formula  symmetry  method  remark  calculated band gap E$_{g}$ [eV]  experiment
orthorhombic Ba$_{3}$Tm$_{2}$S$_{6}$  No. 63  HSE06  4f levels left out  2.52  -
Cs3Ag3P2  P63/mmc  HSE06  -  1.79  -
chalcopyrite MgSiP2  I-42d  an optimally tuned hybrid  -  2.22  band gap = 2.34 eV (chalcopyrite, UV-vis-NIR transmittance)
orthorhombic BaCu$_{4}$CdO$_{4}$  No. 20  HSE06  -  1.65  -
tetragonal CuAlGeS$_{4}$  No. 82  r2SCAN  -  2.05  -
orthorhombic RbSm$_{2}$Ag$_{3}$Se$_{5}$  No. 63  GW (G₀W₀@r2SCAN)  4f levels left out  2.15  -
CeZnPN  R-3m  HSE06  -  1.21  -
triclinic Li$_{2}$TiGeO$_{5}$  No. 2  an optimally tuned hybrid with spin-orbit coupling  -  5.22  -
orthorhombic BaWON$_{2}$  No. 38  HSE06  -  2.16  -
ferroelectric LiNbO$_{3}$  No. 161  DD-r2SCANH with spin-orbit coupling  -  5.74  band gap = 4.19 eV (ultraviolet reflectivity)
rhombohedral CsTlO$_{2}$  No. 166  HSE06  -  2.16  -
tetragonal LaPaO$_{4}$  No. 141  HSE06  -  4.53  -